Simulation summary

the cesium tin phosphide Cs5SnP3 (C2/m) was studied in DD-r2SCANH with spin-orbit coupling, where its excess of the least direct gap over the band gap by DD-r2SCANH equals 0.00 eV.
Ba4InO12Sb2Sn (R-3m) was studied in PBEsol, where its volume equals 14 Å³/atom.
Within r2SCAN, HfZrO2 (P321) is found to have a calculated band gap of 0.0 eV.
BaB2C8 (Cm) (temperature: 300) was studied in Boltzmann equation in r2SCAN, where its mean width of the phonons, as a share of their frequency, in r2SCAN at 300 K equals 1.0 % and its share of the lattice thermal conductivity that is tunnelling between modes at 300 K by the Boltzmann equation in r2SCAN equals 1.05 %.
Within r2SCAN+rVV10, for the best-conducting or the mean polarisation, Li6Zn5Mo11N22 (P3m1) is found to have an energy of the lowest plasmon for the best-conducting or the mean polarisation of 1.00 eV.
Within DD-r2SCANH with spin-orbit coupling, the zinc gallium fluoride ZnGaF5 (P-1) is found to have a calculated band gap of 10.2 eV.
the cesium niobium oxide CsNbO3 (P21/c) (temperature: 300) was studied in Boltzmann equation in r2SCAN, where its mean lattice thermal conductivity in r2SCAN at 300 K equals 0.87 W/(m K), its lattice thermal conductivity in its worst direction at 300 K by the Boltzmann equation in r2SCAN equals 0.56 W/(m K), its ratio of the best direction's lattice thermal conductivity to the worst's at 300 K by the Boltzmann equation in r2SCAN equals 2.63, its mean width of the phonons, as a share of their frequency, at 300 K by the Boltzmann equation in r2SCAN equals 3.20 % and its share of the lattice thermal conductivity that is tunnelling between modes at 300 K by the Boltzmann equation in r2SCAN equals 28.00 %.
Within r2SCAN, the copper zinc gallium selenide CuZn2GaSe4 (I-4) is found to have a net moment of 0.0 μB/atom.
Within HSE06, the thallium yttrium oxide TlYO2 (R-3m) is found to have a calculated band gap of 2.3 eV.
Within HSE06, cubic perovskite MnO3Sr is found to have an energy of formation of -2.3 eV/atom.
ZrNbVWO10 (P2) was studied in r2SCAN+rVV10, where its net moment equals 0.0 μB/atom.
Within r2SCAN, the vanadium sulfide V2S5 (Fdd2) is found to have a shear modulus of 3 GPa and a Young's modulus of 9 GPa.
Experimentally, Li2O2 (P63/mmc) has a volume of 8.37 Å³/atom (diffraction). Föppl-structure Li2O2 was studied in rev-vdW-DF2, where its volume equals 8 Å³/atom.
Within r2SCAN+rVV10, LaSbTe (P4/nmm) is found to have an energy of formation of -1.5 eV/atom.
A (11-26)-oriented surface of Ge2SeZn (R3m) was studied in r2SCAN+rVV10 (remark: may be polar), where its surface energy equals 0.9 J/m2.
the indium gallium oxide In2Ga3O7 (R-3m) was studied in r2SCAN, where its volume equals 12 Å³/atom.
Within r2SCAN+rVV10, the cesium potassium iodide CsKI2 (P4/mmm) is found to have a shear modulus of 5 GPa and a Young's modulus of 14 GPa.
Al2La8LuO24Sc5 (P-1) was studied in HSE06, where its calculated band gap equals 5.8 eV.
The (10-11) surface of AlB2-type HfB2 (P6/mmm) was studied in PET-MAD, on structures that it relaxed and DFT didn't (remark: on (10−11), next to B and Hf), where its barrier to splitting adsorbed H2 by a learned potential, which relaxed the structures equals 0.33 eV, its transition-state energy for splitting H2 by a learned potential, which relaxed the structures equals -0.26 eV and its energy of H2's fragments side by side by a learned potential, which relaxed the structures equals -2.12 eV.
Within r2SCAN+U, the lanthanum titanium ruthenium oxide LaTiRuO6 (P6322) (temperature: 300) is found to have a share of the heat-carrying phonons' scattering that is by four-phonon collisions at 300 K by the Boltzmann equation in r2SCAN+U of 5.3 % and a free path beyond which half of the heat is carried at 300 K by the Boltzmann equation in r2SCAN+U of 31.3 nm.
GaGe2SbTe6 (R3) was studied in r2SCAN+rVV10, where its shear modulus equals 15 GPa and its Young's modulus equals 38 GPa.
Experiment gives MgTe (phase not stated) a zone-centre TO phonon of 235 cm⁻¹ (300 K, Raman spectroscopy). the magnesium telluride MgTe (Fm-3m) was studied in HSEsol (remark: without LO-TO splitting), where its top optical phonon equals 152 cm-1.
the lanthanum chromium oxide LaCr3O6 (C2/m) was studied in r2SCAN+U, where its volume equals 13 Å³/atom.
the cadmium zinc telluride CdZn2Te3 (Cc) (temperature: 600, bands: hse06, carriers: holes, doping: 19) was studied in AMSET without the carriers' screening of phonons (r2SCAN's bands fitted to HSE06's, with spin-orbit coupling), where its mobility of holes at 600 K by AMSET equals 30 cm²/(V s), its mobility of holes at 600 K by AMSET along the second-best axis equals 29 cm²/(V s), its share of polar phonons in the pure crystal's scattering of holes at 600 K equals 96 %, its rate at which polar phonons scatter holes in the pure crystal at 600 K equals 106.6 per ps, its mobility with 10¹⁹ holes per cm³ at 600 K by AMSET equals 25 cm²/(V s) and its conductivity with 10¹⁹ holes per cm³ at 600 K by AMSET equals 40 S/cm.
Within r2SCANh, Zn3Zr2TiN6 (P31m) is found to have a net moment of 0.0 μB/atom.
N6Si4Sn (P21/m) was studied in r2SCAN, where its shear modulus equals 60.9 GPa and its Young's modulus equals 151 GPa.
intermetallic Co6Ni9Ga (P-6m2) was studied in r2SCAN, where its volume equals 11 Å³/atom.
Within r2SCAN, InGa5N4 (P3m1) is found to have an energy of formation of -0.4 eV/atom.
As measured, GeP (C2/m) has a formation enthalpy of -24.37 kJ/mol (298 K, dissociation pressure). GeP (R3m) was studied in r2SCAN, where its energy of formation equals 0.0 eV/atom.
Within r2SCANh, the scandium magnesium aluminum carbide ScMg3Al5C6 (Cm) is found to have a net moment of 0.0 μB/atom.
Within r2SCAN+rVV10, ZnSnN2 (Pmc21) (temperature: 300) is found to have a lattice thermal conductivity along c at 300 K by the Boltzmann equation in r2SCAN of 54.69 W/(m K).
Within G0W0 from r2SCAN, AsBa4In8P7 (P3m1) (start: r²SCAN, carriers: holes) is found to have a hole mass by G0W0, in the lightest direction of 0.08 mₑ, a hole mass by G0W0, in the heaviest direction of 0.48 mₑ, an assured density-of-states mass of the holes by G0W0 of 0.25 mₑ, a complexity factor of the holes by G0W0 of 1.6 and an assured complexity factor of the holes by G0W0 of 1.6.